First-principles data

| formula | symmetry | system | functional | remark | result | lab value |
|---|---|---|---|---|---|---|
| CsSnO₂F | P4/mmm | - | r2SCAN | - | theoretical density 6.55 g cm⁻³; energy above the lowest-energy combination of other phases 303 meV/atom; atomization energy per atom 4.06 eV atom⁻¹; density of states at the Fermi level 0.04 per eV per atom | - |
| TaBeP | Pnma | - | r2SCAN | - | V/N 12.5 Å³/atom | - |
| AgCrSe2 | Fd-3m | - | PBE | - | calculated band gap E_g 0.00 eV | AgCrSe2 (ordered layered phase, R3m): band gap = 0.5 eV (single crystal, optical conductivity from reflectivity) |
| metavanadic acid (VO₂(OH)) | P2₁2₁2₁ | - | r2SCAN+rVV10 | - | V/N 10.7 Å³/atom | - |
| BaSmRu | Pbcm | - | PBEsol | 4f moments left out | magnetic moment 0.00 μB per atom | - |
| LiOsWO6 | P312 | - | r2SCAN | - | V/N 10.2 Å³/atom | - |
| Ca₂Ni₅O₁₂ | P1̄ | - | r2SCAN+U | - | E_form -1.32 eV atom⁻¹ | - |
| Na₅Fe₄O₈ | P4̄ | - | r2SCAN | - | E_form -1.61 eV atom⁻¹ | - |
| LaPdCd₂ | Cmcm | - | r2SCAN | - | theoretical density 8.40 g cm⁻³; energy above the lowest-energy combination of other phases -54 meV/atom; atomization energy per atom 3.18 eV atom⁻¹; density of states at the Fermi level 0.41 per eV per atom | - |
| Ba4Mo9S22 | P-1 | - | r2SCAN+rVV10, under hydrostatic pressure | - | bulk modulus B under hydrostatic conditions 40 GPa | - |
| Li7Co3O10 | C2/m | species: O2, start: crystal | r2SCAN+U | - | relative mass loss Δm/m_0 for the first O₂ release step 4.2 % | - |
| RbCrO₂ | R3̄m | - | r2SCAN | - | slope of wavenumber versus pressure for the highest mode at the Brillouin zone centre 4.60 cm⁻¹ per GPa; mode Grüneisen parameter of the highest-frequency zone-center phonon 1.07; pressure-induced shift rate of the highest-frequency Raman peak 4.60 cm⁻¹ per GPa; min. mode Gruneisen parameter at Γ (wavenumbers over 50 cm⁻¹) 0.86; bulk modulus B under hydrostatic conditions 126 GPa; maximum phonon frequency ω_max at the Gamma point (no NAC) 545 cm⁻¹ | - |
| Sr2Zr2TeSe5 | P21/m | - | r2SCAN+D3 | - | theoretical density 5.46 g cm⁻³; energy above the lowest-energy combination of other phases 23 meV/atom; density of states at the Fermi level 0.04 per eV per atom | - |
| CrVBO₇ | P1 | spin-unpolarized | r2SCAN+U | - | E_form -2.05 eV atom⁻¹ | - |
| Ba₄SnTeS₄ | Pmn2₁ | - | r2SCAN | - | E_form -1.98 eV atom⁻¹ | - |
| LiRh₂Bi | Fm3̄m | - | derived from the RPA on formation and cohesion (on PBEsol's orbitals) | - | random-phase approximation (RPA) formation energy E_f normalized per Li atom -1.23 eV | - |
| Na2PtSe2 | Cmc21 | - | mBJ | - | calculated mBJ band gap indirectness (E_dir − E_g) 0.45 eV | - |
| K2OsBr6 | C2/m | - | r2SCAN | - | magnetic moment 0.00 μB per atom | - |
| NiVO₃ | Cc | - | r2SCAN+U | - | calculated direct band gap 1.09 eV | - |
| K₂TaWO₆ | Fm3̄m | - | PBE | - | bulk elastic modulus 195 GPa | - |
| AgCoPdCl₆ | Cm | - | r2SCAN+U | - | calculated direct band gap 0.15 eV | - |
| Cs₃Pb₂F₉ | R3m | - | GW (G0W0 from HSE06) | - | calculated band gap E_g 4.92 eV | - |
| iron(III) oxide (Fe₂O₃) | P3̄m1 | - | r2SCAN+U | - | V/N 10.8 Å³/atom | Fe2O3 (R-3c): volume = 10.04 Å³/atom (diffraction) |
| V5Si3 | I4/mcm | - | PBE | - | E_form -0.59 eV atom⁻¹ | formation enthalpy = -395 kJ/mol, or -0.512 eV/atom |
| Rb₂TlAl₃F₁₂ | R3̄m | spin-unpolarized | r2SCAN | - | calculated band gap E_g 6.14 eV | - |
| MnCrS₂ | Pnnm | - | r2SCAN | - | V/N 16.8 Å³/atom | - |
| strontium bromide iodide (SrIBr) | P4/nmm | - | PBE0 | - | magnetic moment 0.00 μB per atom | - |
| Cs₂FeO(AsO₄) | C2/m | - | r2SCAN+U | - | theoretical density 4.04 g cm⁻³; energy above the lowest-energy combination of other phases 58 meV/atom | - |
| YNi7Al4 | P4/mmm | - | r2SCAN | - | magnetic moment 0.00 μB per atom | - |
| RbLaSe₂ | R3̄m | - | r2SCAN+rVV10 | - | V/N 33.6 Å³/atom | volume = 33.60 Å³/atom (153 K, diffraction) |
| Tl₂AuSbSe₄ | I4̄2m | - | r2SCAN+rVV10 | - | V/N 27.4 Å³/atom | - |
| ZrTiN₂Cl₂ | P2₁/m | - | DD-r2SCANH with spin-orbit coupling | - | calculated band gap E_g 2.63 eV | - |